First-principles data

In the lab, BaO (NaCl type, Fm-3m) shows a smallest direct gap of 3.98 eV (single crystal, 2 K, direct gap at X point). At the DD-r2SCANH level, NiAs-type BaO (P6_3/mmc, no. 194) shows a computed direct gap Eg,dir of 4.577 eV and a median of the energy distribution of optical transitions of 10.03 eV.
At the AM05 level, Ba2CdAs2 (Ibam, no. 72) (constrained to the Ba2MgAs2 lattice) shows a computed direct gap Eg,dir of 0.833 eV.
According to HSE06, ordered Si0.5Sn0.5 (P3m1, no. 156) has a computed direct gap Eg,dir of 1.039 eV.
At the r2SCAN+rVV10 level, SnGe2Br6 (C2/m, no. 12) shows a computed direct gap Eg,dir of 2.156 eV.
According to HSE06, K4Ta3NbO12 (Im-3m, no. 229) (ε_biax = +2% in the (111) plane, all other strains zero) has a computed direct gap Eg,dir of 3.194 eV, a strain energy Es of 14.24 meV per atom and a mean in-plane normal stress in the tension-positive convention of 9.028 GPa.
At the B3LYP level, SrAg2GeS2Se2 (P1, no. 1) (-3% (010) biaxial strain) shows a computed direct gap Eg,dir of 1.587 eV.
According to GW (G0W0 from r2SCAN), ordered GeSe0.75Te0.25 (Pm, no. 6) (uniaxial strain ε = +0.8% along [010]) has a computed direct gap Eg,dir of 1.191 eV.
At the LDA level, Au2CdSiS2Se2 (C2, no. 5) shows a computed direct gap Eg,dir of 0.560 eV.
According to HSE06, KFeAlH6 (P312) has a computed direct gap Eg,dir of 3.565 eV.
According to HSE06+D3(BJ), Hf2Zr2Se7Te (Cm) has a computed direct gap Eg,dir of 0.215 eV.
According to evGW0@r2SCAN, Mo3Se4Te2 (P3m1, no. 156) (pressure: 3 GPa) has a computed direct gap Eg,dir of 1.232 eV.
According to HSE06+D3(BJ), C2H6Cl5TaTe (Cmc2_1, no. 36) (pressure: 2 GPa) has a computed direct gap Eg,dir of 2.589 eV and a hole effective mass (harmonic mean over directions) of 1.321 m_0.
In experiments on unstrained KTaO3 (Pm-3m), the smallest direct gap is 4.15 eV (295 K, spectroscopic ellipsometry). According to DD-PBE0, KTaO3 (Pm-3m) (-2% biaxial strain in the (110) plane) has a computed direct gap Eg,dir of 4.215 eV.
At the r2SCANh level, MgGaF5 (P-1, no. 2) shows a computed direct gap Eg,dir of 6.582 eV.
According to SCAN, Ga5Al3TeSe7 (P3m1, no. 156) (ε_biax = -2.25% in the (0001) plane, all other strains zero) has a computed direct gap Eg,dir of 0.920 eV.
Experimentally, unstrained LaTaN2O (alloy, Imma) has a band gap of 2.0 eV (optical measurement). According to mBJ, LaTaN2O (Fmmm, no. 69) (uniaxial strain ε = -1.5% along [100]) has a computed direct gap Eg,dir of 1.418 eV.
At the HSE06+D3(BJ) level, C10H4Cl4N2O2 (C2/c, no. 15) (pressure: 6 GPa) shows a computed direct gap Eg,dir of 3.417 eV.
At the PBE0 level, MgCd2HgS4 (P3m1) shows a computed direct gap Eg,dir of 2.467 eV.
At the GW (G0W0 from PBE) level, MgTiCl6 (R-3, no. 148) shows a computed direct gap Eg,dir of 4.085 eV.
At the LDA level, Cs2HfBr5I (I4mm) shows a computed direct gap Eg,dir of 2.559 eV.
According to GW (G0W0 from r2SCAN), MgZnCo4S8 (F-43m, no. 216) (-3% (111) biaxial strain) has a computed direct gap Eg,dir of 1.440 eV.
At the HSE06 level, Ba2PbSn2O7 (I4/mmm, no. 139) (pressure: 10 GPa) shows a computed direct gap Eg,dir of 4.978 eV.
At the DD-PBE0 level, PAt3 (R-3, no. 148) (+1.5% (0001) biaxial strain) shows a computed direct gap Eg,dir of 1.747 eV.
At the DSH level, Mg2CdI6 (C2/m, no. 12) (pressure: 4 GPa) shows a computed direct gap Eg,dir of 4.044 eV.